DFT results

chalcopyrite CdSiAs₂ (at 2 GPa) was studied in HSE, where its computed direct band gap equals 1.683 eV. As measured, CdSiAs2 (I-42d) at ambient pressure has a band gap of 1.52 eV. Within GGA-PBEsol, V₈N (space group P4₂/mnm, #136) is found to have an atomic volume of 12.1 Å^3/atom. HgGeZn₂Te₄ (space group C2/m, #12) (on the lattice of HgSnZn2Te4) was studied in DFT-LDA, where its density of electronic states g(E) within roughly 0.2 eV on either side of the Fermi level equals 0.307 states/eV per atom. Within HSE, SnC2N2Se2 (space group P-1) (at 2 GPa) is found to have a computed direct band gap of 2.834 eV. Sb₄As₂SeS₂ (space group P-1, #2) (C2/m order) was studied in PET-OMAD-S (machine-learned potential), where its atomic volume equals 26.3 Å^3/atom. Within DFT-LDA, Ti₄FeC₂N₃ (space group R3m, #160) is found to have a density of electronic states g(E) within roughly 0.2 eV on either side of the Fermi level of 0.257 states/eV per atom. Within r²SCAN, Ga₄TaNb₃O₁₆ (space group C2, #5) (-3.6% uniaxial strain along [001]) (remark: doubtful) is found to have a harmonic average of the effective mass of holes over crystal directions of 1.623 m₀. Ba₂SnTe₃ (space group C2/c, #15) (+0.75% biaxial strain in the (001) plane) was studied in GGA-PBEsol, where its average electron effective mass equals 0.53 m₀. Pd4Ag3Al (space group I4/mmm) (on the lattice of Pd4Zn3Al) was studied in r²SCAN, where its density of electronic states g(E) within roughly 0.2 eV on either side of the Fermi level equals 0.225 states/eV per atom. Within HSEsol, LiFeHfZrO₆ (space group R3, #146) is found to have a max. atomic spin moment ms of 4.231 Bohr magnetons. AgCuZnSiS4 (space group I-4) was studied in PET-OMAD-S+D3(BJ) (machine-learned potential), where its formation energy equals -0.58 eV per atom. Ca₄TiN₄ (space group P-1, #2) was studied in GGA-PBEsol, where its atomic volume equals 15.4 Å^3/atom. Experiment gives Ca4TiN4 (P-1) a volume of 15.77 Å³/atom (diffraction). Within r²SCAN, Ta2W3 (space group R-3m) (-1.5% uniaxial strain along [0001]) is found to have an atomic volume of 16.6 Å^3/atom. RbBaP (space group F-43m, #216) was studied in DFT-LDA, where its C44 equals 7.59 GPa, its νH equals 0.331, its longitudinal wave velocity of the polycrystalline aggregate equals 3.239 km/s, its vt (polycrystal) equals 1.628 km/s and its Debye characteristic temperature from elastic data equals 164.4 K. NaH (space group Fm-3m) was studied in PBEsol+D3(BJ), where its νH equals 0.166, its longitudinal wave velocity of the polycrystalline aggregate equals 6.181 km/s, its vt (polycrystal) equals 3.911 km/s and its Debye characteristic temperature from elastic data equals 547.7 K. VMoNi₈ (space group P4/m, #83) (+0.8% uniaxial strain along [100]) was studied in vdW-DF-C09, where its density of electronic states g(E) within roughly 0.2 eV on either side of the Fermi level equals 1.178 states/eV per atom.